- BaSeF in Cmce, (2 0 1) surface: r2SCAN+rVV10 surface energy 0.56 J/m2
- FeGe2 in I4/mcm: PBEsol+DMFT at 600 K with a fixed double counting, paramagnetic paramagnet's gap by DMFT 0.0 eV, mass enhancement by DMFT 2.62, electronic heat capacity coefficient γ by DMFT, per formula unit 32.7 mJ/(mol K²), largest instantaneous local moment along one axis by DMFT 1.90 μB, paramagnet's largest lasting local moment along one axis by DMFT 0.93 μB; vs experiment: band gap 0 eV (metallic, no gap)
- CuSc5S8 in F-43m, element: Sc: r2SCAN+U+V mean U by linear response in r2SCAN 4.29 eV, mean V to the ligands by linear response in r2SCAN 0.44 eV
- pentafluorophosphorane (PF₅) in P6₃/mmc: rev-vdW-DF2 volume 13.7 Å³/atom
- ScNi₅ in P6/mmm, (213̄1) surface: r2SCAN work function 4.36 eV
- ordered MgTe₀.₂₅Se₀.₇₅ in R3̄m: r2SCAN+rVV10 net magnetic moment 0.00 μB/atom
- C₄H₇O₄N₇ in P1̄: HSE06 calculated least direct gap 2.97 eV
- dolomite-type CaSn(BO₃)₂: AFQMC on cohesion (with the RPA's size correction) cohesive energy by AFQMC 6.049 eV per atom, share of the cohesive energy that comes from correlation 31 %
- ThOs2Ge2 in I4/mmm: r2SCAN formation energy -0.49 eV/atom
- K₂Al₂Sb₂O₇ in P3̄m1: r2SCAN shear modulus 27 GPa, Young's modulus 69 GPa
- MgZnSn in F4̄3m: r2SCAN relative energy of the ZrBeSi-type form 126 meV per atom
- Ti5Te8 in C2/m: r2SCAN+rVV10 formation energy -0.86 eV/atom
- Li₄BaAs₂ in R3̄m: diffusion Monte Carlo on cohesion (with LDA's fixed nodes, against r2SCAN+rVV10) correction by diffusion Monte Carlo to the cohesive energy -0.08 eV per atom
- Al₂GeSe in I4̄2d: HSE06 calculated least direct gap 1.99 eV, calculated band gap with spin-orbit coupling 1.79 eV
- manganese fluosilicate (MnSiF₆) in R3̄: PBEsol+DMFT at 600 K, paramagnetic largest instantaneous local moment along one axis by DMFT 4.94 μB, paramagnet's largest lasting local moment along one axis by DMFT 4.93 μB
- Hf₂Co₇ in Fmmm, (1 1 0) surface: r2SCAN surface energy 2.43 J/m2